When Cd1 Te3 Zn2 (No. 20) is calculated with HSE06@PBE, the theoretical VBM–CBM gap is 1.75 eV. When Se4 Sn1 V1 (No. 10) (uniaxial [001] strain of +2.4%) is calculated with PBE+D3(BJ), the a is 5.635 angstrom, the unit-cell parameter b is 3.529 angstrom, the c lattice constant is 6.806 angstrom, the D_calc is 5.963 g cm⁻³, the avg. NN distance rNN is 2.541 angstrom and the minimum first-shell distance around V is 2.488 angstrom. We ran DFT-PBE on B4 Co3 Ni5 (No. 38) and found that its a is 4.235 angstrom, its unit-cell parameter b is 7.029 angstrom, its c lattice constant is 7.038 angstrom, its D_calc is 8.139 g cm⁻³, its avg. NN distance rNN is 2.078 angstrom and its minimum first-shell distance around B is 1.970 angstrom. When ordered AlSe0.75S0.25 (No. 156) is calculated with HSE06@PBE, the theoretical minimum direct band gap is 3.056 eV. We ran DFT-PBE on InBAl2N4 (Pm) and found that its D_calc is 4.601 g cm⁻³, its avg. NN distance rNN is 1.773 angstrom, its a is 5.072 angstrom, its unit-cell parameter b is 3.108 angstrom, its c lattice constant is 5.394 angstrom and its β (conventional cell) is 90.35 degrees. We ran DFT-PBEsol on C7 Nb1 Ta6 (No. 166) and found that its atomic volume is 11.0 Å^3/atom. When Al1 Ga5 N6 (No. 8) (-2.4% (001) biaxial strain) is calculated with GFN1-xTB (tight binding), the atomic volume is 12.4 Å^3/atom. When α-Hf is calculated with DFT-r2SCAN, the atomic volume is 22.4 Å^3/atom. Experimentally, it has a volume of 22.35 Å³/atom (diffraction). We ran CHGNet 0.3.0 (machine-learned potential) on hexagonal diamond Si (No. 194) (uniaxial [1-100] strain of +2.4%) and found that its min. optical phonon freq. at Γ (imag. as negative) is 146.3 cm⁻¹. When Na3As-type Rb3As (-2% (0001) biaxial strain) is calculated with DFT-PBE (remark: doubtful), the density of electronic states g(E) within roughly 0.2 eV on either side of the Fermi level is 0.090 states/eV per atom. We ran GLLB-SC on Li5 O5 Sb1 (No. 12) (uniaxial [001] strain of +1.5%) and found that its directionally averaged hole effective mass (harmonic mean) is 1.582 mₑ. We ran DFT (LDA) on GaAlPSb (R3m) and found that its E_form is -0.24 eV atom⁻¹. When C1 N1 Nb1 W1 (No. 25) is calculated with DFT-PBE, the E_form is -0.63 eV atom⁻¹. When NaTiSi2O6 pyroxene (No. 15) (uniaxial [100] strain of +1.5%) is calculated with DFT-PBEsol, the magnetic moment is 0.10 μ_B/atom. We ran PET-MAD-S 1.6 (machine-learned potential) on gamma-CuBr (No. 216) (+1.6% axial strain along [110] at fixed cross-section) and found that its E(ε) − E(0) is 1.275 meV atom⁻¹ and its uniaxial tensile stress (negative in compression) is 1.129 GPa. We ran DFT (LDA) on Rb2Cr2O7 (C2/c) (+3% uniaxial strain along [010]) and found that its maximum distance from Rb to its first-shell neighbors is 3.074 angstrom and its mean transverse strain ε_trans is -0.468 %. When O1 Se1 Zr1 (No. 216) is calculated with rSCAN, the atomic volume is 17.6 Å^3/atom. We ran DFT-PBEsol on Ag1 Fe1 O2 (No. 166) and found that its atomic volume is 10.8 Å^3/atom. When it is measured, the volume is 12.39 Å³/atom (diffraction). We ran MS2 on a freestanding sheet of Mn2 Sb1 Te5 V1 and found that its density of electronic states g(E) within roughly 0.2 eV on either side of the Fermi level is 0.265 states/eV per atom, its spin polarization ratio near the Fermi energy is 45.18 % and its maximum atom-resolved spin moment is 4.165 Bohr magnetons. When SnHgSeTe (Pm) is calculated with rev-vdW-DF2, the theoretical VBM–CBM gap is 0.00 eV. When B1 LiCl (+2% axial strain along [111] at fixed cross-section) is calculated with BLYP, the min. optical phonon freq. at Γ (imag. as negative) is 96.54 cm⁻¹. We ran GW (G₀W₀@PBE) on cubic BaZrO3 (No. 221) (+3% (001) biaxial strain) and found that its theoretical VBM–CBM gap is 4.29 eV. Measurements on unstrained BaZrO3 (perovskite, Pm-3m) find a band gap of 5.0 eV (powder, optical spectroscopy). When ordered Mg0.5Cd0.5Sc2O4 (No. 216) is calculated with DFT-PBEsol, the C44 is 82.69 GPa, the Voigt-Reuss-Hill Poisson ratio ν_VRH is 0.315, the polycrystalline longitudinal sound velocity is 7.514 km/s, the transverse sound velocity vt of the polycrystalline aggregate is 3.905 km/s and the elastic-constant Debye temperature TD is 561.7 K. We ran DFT-PBE on N3 Ti2 Zr1 (No. 164) (+1.5% (0001) biaxial strain) and found that its density of electronic states g(E) within roughly 0.2 eV on either side of the Fermi level is 0.366 states/eV per atom. When Na4 Pt1 Ru1 Sb4 (No. 12) (uniaxial [010] strain of +2.25%) is calculated with MACE-MPA-0 (machine-learned potential), the E(ε) − E(0) is 1.508 meV atom⁻¹ and the uniaxial tensile stress (negative in compression) is 0.791 GPa. When C2 Si1 W1 (No. 156) (ordering with P3m1 symmetry, 12% of pairs unlike) is calculated with DFT-r2SCAN, the E_form is 0.12 eV atom⁻¹. We ran AM05 on 4H-SiC (+4.5% biaxial strain parallel to (0001), zero out-of-plane strain) and found that its E(ε) − E(0) is 71.20 meV atom⁻¹ and its average of the two in-plane principal stresses (tension taken as positive) is 22.45 GPa. We ran MACE-MPA-0 (machine-learned potential) on diaspore-type HGaO2 (uniaxial [010] strain of +0.75%) and found that its atomic volume is 8.6 Å^3/atom. Measurements on unstrained HGaO2 (Pnma) find a volume of 8.21 Å³/atom (303 K, diffraction). We ran RPBE on As1 S9 Sb2 Tl9 (No. 156) (+3% biaxial strain parallel to (11-20), zero out-of-plane strain) (remark: doubtful) and found that its CBM effective mass is 0.47 mₑ. When Co1 K1 O2 (No. 122) is calculated with DFT-PBE, the atomic volume is 15.1 Å^3/atom. Experiment gives Co1 K1 O2 (P4/nmm) a volume of 14.36 Å³/atom (diffraction). We ran GW (G₀W₀@PBE) on Al1 Ba1 Ge1 H1 (No. 156) (uniaxial [0001] strain of -0.75%) and found that its theoretical minimum direct band gap is 1.448 eV. When Al1 N3 Sr3 (No. 176) is calculated with DFT-PBE, the theoretical VBM–CBM gap is 0.58 eV.